Computed values

Compound  Symmetry  System  Method  Result  measured
infinite-layer CaCuO2  -  -  SOGGA  lowest Γ-point phonon frequency excluding acoustic modes (imaginary reported as negative) 127.8 cm^-1  -
theta-Al2O3  -  -1% [010] uniaxial strain  r2SCAN  lowest Γ-point phonon frequency excluding acoustic modes (imaginary reported as negative) 194.7 cm^-1; orientationally averaged electronic relative permittivity ε_r,∞ 2.969; directionally averaged long-wavelength refractive index 1.723  unstrained Al2O3 (amorphous): electronic permittivity = 3.2; unstrained Al2O3 (phase not stated): refractive index = 1.76 (at 500 nm, bulk)
HfTi2S5Se  P3m1  on the lattice of HfZr2S5Se  rVV10  lowest Γ-point phonon frequency excluding acoustic modes (imaginary reported as negative) -95.41 cm^-1  -
tetragonal Ga4CN2O  I-42m  -  PBEsol  lowest Γ-point phonon frequency excluding acoustic modes (imaginary reported as negative) 164.2 cm^-1; orientationally averaged electronic relative permittivity ε_r,∞ 6.372; directionally averaged long-wavelength refractive index 2.524; extraordinary minus ordinary refractive index -0.004  -
monoclinic BaGa2O4  P2_1  lattice parameters set to SrGa2O4 values  r2SCAN  lowest Γ-point phonon frequency excluding acoustic modes (imaginary reported as negative) 59.23 cm^-1; orientationally averaged electronic relative permittivity ε_r,∞ 3.312; directionally averaged long-wavelength refractive index 1.820  -
hexagonal Ca3NSb  P6_3/mmc  -  LDA  lowest Γ-point phonon frequency excluding acoustic modes (imaginary reported as negative) 63.29 cm^-1  -
orthorhombic Bi2ZrO5  Cmc2_1  lattice parameters set to Bi2TiO5 values  r2SCAN  lowest Γ-point phonon frequency excluding acoustic modes (imaginary reported as negative) 70.55 cm^-1  -
CaF2-type FeSi2  -  (111)-plane biaxial strain: -1%  HSE06  lowest Γ-point phonon frequency excluding acoustic modes (imaginary reported as negative) 293.2 cm^-1  -
monoclinic AlGa2P2Sb  Cm  (100)-plane biaxial strain: +1%  PBEsol  lowest Γ-point phonon frequency excluding acoustic modes (imaginary reported as negative) 70.93 cm^-1  -
tetragonal MgIn2Se4  I422  -  r²SCAN+D3(BJ)  lowest Γ-point phonon frequency excluding acoustic modes (imaginary reported as negative) -153.3 cm^-1  -
trigonal Be3SnS2Te2  P3m1  6 GPa  PBEsol  lowest Γ-point phonon frequency excluding acoustic modes (imaginary reported as negative) 31.41 cm^-1  -
tetragonal Cd4SnSe5  I4/mmm  +2% [110] uniaxial strain  PET-MAD-S 1.6 (machine-learned potential)  lowest Γ-point phonon frequency excluding acoustic modes (imaginary reported as negative) 27.59 cm^-1  -
PdPtAgGa  I4/mmm  +2% biaxial strain in the (001) plane, other dimensions held  MACE-MPA-0 (machine-learned potential)  lowest Γ-point phonon frequency excluding acoustic modes (imaginary reported as negative) 60.82 cm^-1  -
2H-WS2  P6_3/mmc  (0001)-plane biaxial strain: -1%  rev-vdW-DF2  lowest Γ-point phonon frequency excluding acoustic modes (imaginary reported as negative) 26.85 cm^-1; Tr(κ_L)/3 at 300 K 134.9 W/m-K; κ_L (⊥ c, 300 K) 200.8 W/m-K; κ_L,c(300 K) 3.154 W/m-K; direction-averaged lattice contribution to the thermal conductivity at 300 K with every element isotopically pure 189.7 W/m-K  unstrained WS2 (P63/mmc): thermal conductivity = 53 W/(m K) (bilayer), thermal conductivity = 124 W/(m K) (in the basal plane, 295 K), thermal conductivity = 2.9 W/(m K) (along c, 295 K, frequency-domain thermoreflectance)
cubic LiHfPtTl  F-43m  -  PET-OMAD-S (machine-learned potential)  lowest Γ-point phonon frequency excluding acoustic modes (imaginary reported as negative) 121.4 cm^-1; Tr(κ_L)/3 at 300 K 3.742 W/m-K; direction-averaged lattice contribution to the thermal conductivity at 300 K with every element isotopically pure 3.764 W/m-K  -
Mg6NiPtPd4  I4/mmm  -  r2SCAN  lowest Γ-point phonon frequency excluding acoustic modes (imaginary reported as negative) 83.06 cm^-1  -